Computed values

orthorhombic Cu3Ag in Pmm2 by DFT (PBEsol) (remark: doubtful) → ⟨vF⟩ 9.241 10⁵ m/s
HP2-SiS2 in P21/c by TASK (remark: doubtful) → orientationally averaged effective hole mass (harmonic average) 1.876 mₑ
trigonal Fe5Ge in P-3m1, +0.5% biaxial strain in the (11-20) plane by PET-OMat-S (machine-learned potential) → volume 11.8 Å³ per atom
BeHg4Se5 in I-4 by PET-OMat-S (machine-learned potential) → ΔEf -0.29 eV per atom
tetragonal cesium hexachlorostannate(IV) in I4/mmm, started as P4/mnc by DFT (PBEsol) → theoretical energy band gap 2.60 eV; vs lab value: Cs2SnCl6 (cubic vacancy-ordered double perovskite, Fm-3m): optical gap 3.97 eV (powder, UV-visible reflectance/absorption)
Mn2PtPdNi2 in P4/mmm, at 6 GPa by LDA (VWN) → N(E) within ~0.2 eV of EF 1.291 states/eV per atom, spin polarisation in the vicinity of the Fermi level -0.52 %, largest local magnetic moment (spin contribution) 3.281 μ_B
WPt3 in Pm-3n by HSE06 hybrid DFT → volume 15.5 Å³ per atom
rhombohedral ordered Cd0.375Hg0.125Zn0.5Se in R3m by SevenNet-0 (machine-learned potential) → volume 26.8 Å³ per atom
pseudowollastonite-type strontium metasilicate, -1.2% uniaxial strain along [010] by DFT (PBEsol) → volume 14.7 Å³ per atom; vs lab value: unstrained SrSiO3 (C2/c): volume 14.87 Å³/atom (293 K, diffraction)
trigonal Sn4CGe3 in P3m1 by HSE06 hybrid DFT → theoretical energy band gap 0.00 eV
orthorhombic Ag3AlF8 in C222, +2% uniaxial strain along [100], other dimensions held by r2SCAN meta-GGA → theoretical energy band gap 0.00 eV
orthorhombic KAcCl4 in Imma by HSE06 hybrid DFT → theoretical density 3.586 g cm⁻³, mean nearest-neighbour distance 2.996 Å, unit cell dimension a 10.23 Å, lattice constant b 14.34 Å, c-axis lattice parameter 10.30 Å